Computed values

compound	space group	theory	maximum local spin moment [Bohr magnetons]	experimental value
Mn2O3	Ia-3	DFT-r2SCAN	3.568	Mn2O3 (Pbca): ordered moment 3.3 μB (for Mn, 2 K, neutron powder diffraction)